First-principles data

We ran DFT (PBEsol) on Pb3Se2Te(010) (P21/m, No. 11) (8.8 Å film) and found that its surface energy is 0.35 J/m².

We ran DFT (r2SCAN) on a free-standing 2D crystal of ordered Sn0.75Ge0.25S0.5Se1.5 (remark: doubtful: it includes the strain energy of another functional's geometry) and found that its formation energy is -0.35 eV per atom.

We ran PET-OMAD-S (machine-learned potential) on ordered AlP0.2As0.6Sb0.2 (Cm, No. 8) and found that its lowest optical phonon at the zone centre (negative if imaginary) is 62.17 cm⁻¹.

When a free-standing 2D crystal of As2S3 (P-1, No. 2) (2 layers) is calculated with HSE06@PBE, the ionization potential is 6.12 eV.

When N replacing O (N_O) (next to 2 V and 1 W) in WVO4 (Cmmm, No. 65) (1 in 16) is calculated with DFT (PBEsol) (remark: not the ground state), the lattice constant a is 6.589 Å, the lattice constant b is 6.760 Å, the lattice constant c is 2.801 Å, the mean distance from the doped site to its 3 nearest neighbours is 1.885 Å and the change in volume per atom is 0.231 %.

When a free-standing 2D crystal of CoC2N2S2 (C2/m, No. 12) (1 layer) is calculated with DFT-LDA, the largest spin moment on one atom is 0.760 μB.

When CdHfO3(001) (C2/m, No. 12) (7.1 Å film) is calculated with SevenNet-l3i5 (machine-learned potential), the surface energy is 0.84 J/m².

As measured, undoped MgLiN (alloy, Fm-3m) has a band gap of 3.3 eV. When neutral F in an interstitial position (F_i) in MgLiN (Imm2, No. 44) (under -2.4% of biaxial strain in the (110) plane, 24-atom cell) is calculated with DFT (PBEsol), the calculated widest gap near the Fermi level is 2.282 eV and the calculated gap between filled and empty levels is 0.000 eV.

We ran r2SCAN+D4 on substitutional Al (Al_C) in C (Fd-3m, No. 227) (1 in 32) (remark: doubtful: it includes the strain energy of another functional's geometry) and found that its substitution energy is 6.95 eV.

When a (001) film of Fe (about 8 Å thick, with Co for the outermost Fe) is calculated with DFT (PBEsol) (remark: doubtful: the cells may be in different spin or electronic states, so their differences needn't come from the stated change), the density of states within about 0.2 eV of the Fermi level is 1.337 states/eV per atom.

We ran rSCAN on Al2AsSb (Pmn21) and found that its mean electron effective mass is 0.36 electron masses.

We ran DFT (PBEsol) on a neutral Co-on-Ni antisite defect (Co_Ni) (site 2 of 2) in CoNi4Si10 (Immm, No. 71) (30-atom cell) and found that its mean outward shift of the defect site's first shell of neighbours is -0.022 Å and its largest shift of a host atom is 0.026 Å.